| compound | space group | system | functional | atomic volume [A^3/atom] | lab value |
|---|---|---|---|---|---|
| Ti$_{4}$AlC$_{2}$O | P$\bar{6}$m2 | - | r²SCAN+rVV10 | 11.8 | - |
| In$_{2}$Ga$_{5}$P$_{6}$Sb | R3m | biaxially strained by +0.75% in the (0001) plane | DFT (PBEsol) | 23.0 | - |
| TaPt6Sn | P4/mmm | -4.5% biaxial strain in the (001) plane | DFT (r2SCAN) | 15.4 | - |
| Sr₃Mg₃SeTeS₄ | C2, monoclinic | - | DFT (r2SCAN) | 24.4 | - |
| VSi | P2$_{1}$3 | - | OFR2 | 13.0 | - |
| CdHgSeTe | Pmm2 | - | WC | 31.7 | - |
| SnGeAs$_{2}$ | I$\bar{4}$2d | - | WC | 24.9 | - |
| BeAg₂F₄ | I-42m | - | SCAN | 13.6 | - |
| fcc Ar | Fm$\bar{3}$m | - | optB86b-vdW | 36.9 | - |
| gamma''-NbNi$_{3}$ | - | uniaxial strain ∥ [001]: -2% | DFT (PBEsol) | 11.8 | unstrained NbNi3 (I4/mmm): volume 12.14 Å³/atom (diffraction) |
| RbCrI$_{3}$ | C2/m | - | DFT (PBEsol) | 36.1 | RbCrI3 (C2): volume 37.65 Å³/atom (diffraction) |
| ordered AgBTe₀.₂₅S₀.₂₅Se₁.₅ | P1, triclinic | - | PET-OMAD-S (machine-learned potential) | 18.7 | - |
| L12 VPd$_{3}$ | - | - | MEAM (force field) | 14.5 | VPd3 (I4/mmm): volume 14.34 Å³/atom (diffraction) |
| C8H6O2 | P21/c | - | HSE06+D3 | 10.3 | - |
| Si7Ge2Sn5 | R3m | at 2 GPa | MACE-MPA-0 (machine-learned potential) | 25.1 | - |
| InAlPSb | P$\bar{4}$m2 | - | DFT (r2SCAN) | 27.3 | - |
| RbCu$_{4}$Bi$_{3}$ | P4/mmm | - | DFT (PBEsol) | 23.0 | - |
| Ti$_{2}$Ni$_{7}$ | Fmmm | - | DFT (r2SCAN) | 11.6 | - |
| TiMo$_{5}$Ge$_{2}$ | P$\bar{4}$m2 | - | SevenNet-0 (machine-learned potential) | 15.3 | - |
| CsTlRuBr$_{6}$ | I$\bar{4}$m2 | - | DFT (r2SCAN) | 32.2 | - |
| 1T-VSe$_{2}$ | - | 0.5 GPa | rVV10 | 20.5 | - |
| SbBSe | R$\bar{3}$m | - | r²SCAN+rVV10 | 19.1 | - |
| Sc$_{4}$MnPd$_{2}$Zn | R$\bar{3}$m | - | DFT (r2SCAN) | 17.4 | - |
| kesterite Cu$_{2}$ZnSnSe$_{4}$ | I$\bar{4}$ | uniaxial strain ∥ [100]: -3% | PET-OMat-S (machine-learned potential) | 23.7 | unstrained Cu2ZnSnSe4 (I-42m): volume 22.93 Å³/atom (diffraction) |